First-principles data

Within HSE06, SrPdIn (P-62m) (remark: doubtful) is found to have an average DOS within approximately ±0.2 eV of the Fermi level of 0.442 states/eV per atom. Within PET-OMAD-S (machine-learned potential), a (1 0 0) slab of Zn₄CdS₅ (Imm2, #44) (7.7-Å-thick slab) is found to have a γ_surf of 0.46 J/m². A (1 0 0) slab of ZnMgTe₂ (Pna2₁, #33) (11.4-Å-thick slab) was studied in HSE06, where its mean NN distance equals 2.649 angstrom, its slab thickness between the outermost nuclei equals 9.547 angstrom and its minimum interatomic distance equals 2.530 angstrom. Within TM, Sn5Se6 (C2/m) (remark: doubtful: it includes the strain energy of another functional's geometry) is found to have a heat of formation of -0.43 eV atom⁻¹. A (1 1 0) slab of Cu₅Co₂ (I4/mmm, #139) (8.8-Å-thick slab) was studied in vdW-DF-cx (remark: doubtful: it includes the strain energy of another functional's geometry), where its γ_surf equals 2.50 J/m². Within PBEsol, a (110) film of MnFe2PdNi2 (about 7 Å thick, with Pt for the outermost Mn) is found to have a mean NN distance of 2.437 angstrom, a thickness between the outermost atoms of 5.890 angstrom and a shortest interatomic distance between a substituted site and the remainder of the film of 2.539 angstrom. Se substituting for Te in Cs3RbTe2 (P-4m2) (1 in 8) was studied in r2SCAN, where its lattice parameter a equals 6.227 angstrom, its lattice parameter c equals 8.804 angstrom, its average bond length at the dopant site (8 nearest neighbors) equals 3.704 angstrom and its relative change in mean atomic volume equals -2.124 %. A (1 1 0) slab of Cu₂HfSc₃ (P4/mmm, #123) (6.8-Å-thick slab) was studied in r2SCAN, where its average DOS within approximately ±0.2 eV of the Fermi level equals 1.206 states/eV per atom. A neutral Sr vacancy (12-fold site) in Sr3Pd4Sb4 (Pmmm) (33-atom cell) was studied in PBEsol, where its average DOS within approximately ±0.4 eV of the Fermi level equals 0.400 states/eV per atom. A (1 1 0) slab of AuPd₂Hf (P4/mmm, #123) (9.7-Å-thick slab) was studied in HSE12s, where its calculated VBM–CBM gap equals 0.00 eV. Within HSE06, Li2UTe3 (C2/m) is found to have a magnetic moment of 0.33 Bohr magnetons per atom. Within BEEF-vdW, a neutral Hᵢ center in SnPbLi₂S₂Se₂ (C2, #5) (32 atoms per supercell, pure elements as reference) (remark: doubtful: it includes the strain energy of another functional's geometry) is found to have a defect formation energy of 1.52 eV. Within PBEsol+SOC, a (1 0 0) slab of CoIrCaSi₂ (I4̄m2, #119) (4.0-Å-thick slab) is found to have a magnetic moment of 0.10 Bohr magnetons per atom. A Hf_Cu center in Al₃Cu₂ (P3̄m1, #164) (1 out of 12) was studied in v2-sregTM, where its average DOS within approximately ±0.4 eV of the Fermi level equals 0.294 states/eV per atom. Within rev-vdW-DF2, Zr₃SSe₃Te₂ (Cm, #8) is found to have an average DOS within approximately ±0.4 eV of the Fermi level of 0.223 states/eV per atom. Within PBEsol, a neutral Mo vacancy (next to 6 As, 3 Mo and 2 Nb) in NbMo3As6 (Cm) (30-atom cell) is found to have an average DOS within approximately ±0.4 eV of the Fermi level of 0.431 states/eV per atom. Within HSE06, GaYGe (P3m1, #156) (remark: doubtful: it includes the strain energy of another functional's geometry) is found to have a heat of formation of -0.73 eV atom⁻¹. A (0001) slab of Cu₃Ge (P6₃/mmc, #194) (12.5-Å-thick slab) was studied in HSE06, where its workfunction equals 4.71 eV. In the lab, Cu3Ge (Pmmn) shows a work function of 4.47 eV (epitaxial film on sapphire, average value, Kelvin probe force microscopy). Within r2SCAN-L, a Ba_Ti center in ilmenite TiNiO₃ (1 out of 8) (remark: not the ground state) is found to have a calculated largest eigenvalue gap in the neighborhood of the Fermi level of 0.460 eV and a calculated energy of the lowest unoccupied state relative to the highest occupied state of 0.169 eV. Within r2SCAN, an O_F center (2-fold site) in CoYF₅ (C2/c, #15) (1 out of 20) is found to have a substitution energy of 2.40 eV. A Cd_Cu center in CuLaBaO₄ (I4mm, #107) (1 out of 5) was studied in PBEsol (remark: doubtful: the average over energy may be far from the value at the Fermi level itself, and can even change the other way), where its average DOS within approximately ±0.4 eV of the Fermi level equals 0.273 states/eV per atom. Within r2SCAN, a Bi_Co center in Heusler GaMnCo₂ (Fm3̄m, #225) (1 out of 16) is found to have a lattice parameter a of 5.801 angstrom, an average bond length at the dopant site (8 nearest neighbors) of 2.719 angstrom and a relative change in mean atomic volume of 6.667 %. A (0 1 0) slab of ZnBeS₂ (Cm, #8) (7.2-Å-thick slab) was studied in r2SCAN, where its E_vac − E_CBM equals 2.96 eV. A (112̄0) slab of Zn₂MgO₃ (P3̄m1, #164) (7.5-Å-thick slab) was studied in HSE06, where its calculated VBM–CBM gap equals 2.02 eV. When Zn2MgO3 (alloy, P63mc) is measured, the band gap is 3.99 eV (film, optical transmission).